Computed values

## trigonal SrLaIr2Ga2(11-20) (P-3m1, trigonal), film 6.4 angstroms in thickness
HSEsol results
remark: doubtful: it includes the strain energy of another functional's geometry
γ_surf: 1.27 J/m^2

## CaZrF6 (Cmme), neutral Ca-on-Zr antisite, 32-atom cell
PBEsol results
remark: doubtful: the cell's symmetry or starting geometry may have kept it from a lower structure
largest local spin magnetic moment μ_spin: 0.251 μB

## monoclinic YSc2In2N5 (C2/m, monoclinic)
SevenNet-0 (machine-learned potential) results
heat of formation: -1.01 eV per atom

## tetragonal CrCo4(001) (I4/m, tetragonal), film 3.4 angstroms in thickness
HSE06 results
remark: doubtful: the cells may be in different spin or electronic states, so their differences needn't come from the stated change
net magnetization: 2.49 μB/atom

## tetragonal LaBi3 (I4/mmm, tetragonal)
r²SCAN results
heat of formation: -0.57 eV per atom

## Cs3RbF8 (Immm)
BEEF-vdW results
remark: doubtful: it includes the strain energy of another functional's geometry
heat of formation: -1.88 eV per atom

## orthorhombic Zn3S2Se(110) (Cmc21, orthorhombic), film 11.3 angstroms in thickness
r²SCAN+SOC results
electron affinity: 3.41 eV

## hexagonal ZrMn6Sn6 (P6/mmm, hexagonal)
PBEsol results
lattice constant a: 5.322 angstrom
lattice constant c: 8.823 angstrom
measured: a = 5.462, c = 8.992 Å (300 K, neutron powder diffraction)

## Mg2CdTe3 (Cc)
HSE06 results
minimum nearest-neighbour distance: 2.796 angstrom

## Ga4TeSeS2 (Pm), sheet, 2 layers
r²SCAN+D3(BJ)-ATM results
remark: doubtful
valence band maximum below the vacuum level: 5.33 eV

## monoclinic Fe2Ir5Ni2(100) (C2/m, monoclinic), film 10.5 angstroms in thickness
HISS results
remark: not the ground state
near-Fermi-level density of states (DOS, window half-width ≈ 0.2 eV): 0.333 states/eV per atom
near-EF spin polarization: -14.46 %
largest local spin magnetic moment μ_spin: 3.515 μB

## Zr6PdSe2, (10-10) film, about 13 Å thick (on the ordered crystal's own axes), with Sn for the outermost Zr
r²SCAN results
calculated electronic band gap: 0.00 eV

## kappa-phase Zr9Mo4O3, substitutional Hf impurity at the Zr site (14-fold site), substituted fraction x = 1/18
r²SCAN results
near-Fermi-level density of states (DOS, window half-width ≈ 0.4 eV): 0.631 states/eV per atom

## trigonal In6NAs5 (P3m1, trigonal), neutral As-on-In antisite defect (site 6 of 6), supercell of 36 atoms
r²SCAN results
average outward breathing displacement of the defect's nearest neighbours: -0.037 angstrom
largest displacement of a host atom: 0.062 angstrom

## hexagonal La3Pt2In3(10-10) (P-62m, hexagonal), film 20.2 angstroms in thickness
PET-OMat-S (machine-learned potential) results
γ_surf: 0.95 J/m^2

## triclinic Hf3Ta4C7 (P1, triclinic), neutral missing C atom (site 5 of 7), supercell of 42 atoms
r²SCAN results
average outward breathing displacement of the defect's nearest neighbours: 0.086 angstrom
largest displacement of a host atom: 0.087 angstrom

## tetragonal Y4HfN5 (I4/m, tetragonal)
PET-OMAD-S (machine-learned potential) results
isotropic shear modulus μ (Hill approximation): 140.0 GPa
Young's modulus E in the Hill approximation: 340.4 GPa
stiffness matrix element C11: 391.9 GPa
stiffness matrix element C12: 106.3 GPa
stiffness matrix element C13: 98.88 GPa
stiffness matrix element C33: 404.4 GPa

## tetragonal NiAl4(110) (I4/mmm, tetragonal), film 3.9 angstroms in thickness
LDA results
workfunction: 4.50 eV

## orthorhombic Hf3Ni4Ge2Si2 (Immm, orthorhombic)
PET-OMat-S (machine-learned potential) results
Debye temperature from elastic constants: 402.2 K

## PtIn5 (P21/m), (100) surface, 8.3 Å film
PBEsol results
workfunction: 4.07 eV

## cubic ZrRuFeSn(110) (F-43m, cubic), film 4.4 angstroms in thickness
r²SCAN results
near-Fermi-level density of states (DOS, window half-width ≈ 0.2 eV): 0.901 states/eV per atom
near-EF spin polarization: -33.32 %
largest local spin magnetic moment μ_spin: 2.545 μB

## tetragonal Al3P2As (P-4m2, tetragonal), substitutional Pb impurity at the Al site (site 4 of 4), substituted fraction x = 1/24
HISS results
remark: doubtful
total magnetization of the cell: 0.500 μB
largest local spin magnetic moment μ_spin: 0.065 μB

## tetragonal La4Ag3Sn (I4/mmm, tetragonal)
PBEsol results
lowest zone-centre optic mode frequency (negative when imaginary): 34.34 1/cm

## 4H-germanium (P63/mmc, hexagonal), substitutional Zn dopant (site 2 of 2), substituted fraction x = 1/32
r²SCAN results
calculated energy gap between occupied and unoccupied states: 0.000 eV

## triclinic LaTiO3 (lanthanum titanium trioxide) (P-1, triclinic), neutral missing La atom, supercell of 30 atoms
r²SCAN results
average outward breathing displacement of the defect's nearest neighbours: 0.143 angstrom
largest displacement of a host atom: 0.300 angstrom

## monoclinic CoCu4Al5(100) (C2/m, monoclinic), film 20.0 angstroms in thickness
SG4 results
calculated electronic band gap: 0.00 eV

## tetragonal TiZn (P4/mmm, tetragonal), substitutional Ta impurity at the Ti site, substituted fraction x = 1/16
r²SCAN results
energy of substitution: 0.38 eV

## tetragonal NbIr4Al5(110) (P4/mmm, tetragonal), film 4.2 angstroms in thickness
r²SCAN results
workfunction: 4.80 eV

## Cd3Zn2S3Te2 (Cm)
evGW0@r²SCAN results
calculated max. energy gap near EF: 1.543 eV
calculated energy gap between occupied and unoccupied states: 1.543 eV

## Sb2S3 (diantimony trisulfide), free-standing 2D crystal
LDA results
electron affinity: 4.51 eV

## HfWSi, (100) film, about 10 Å thick, with Ti for the outermost Hf
r²SCAN results
calculated electronic band gap: 0.00 eV

## triclinic Sb2SnSe5 (P1, triclinic), neutral missing Sb atom (site 1 of 2), supercell of 32 atoms
r²SCANh results
remark: doubtful
calculated max. energy gap near EF: 1.151 eV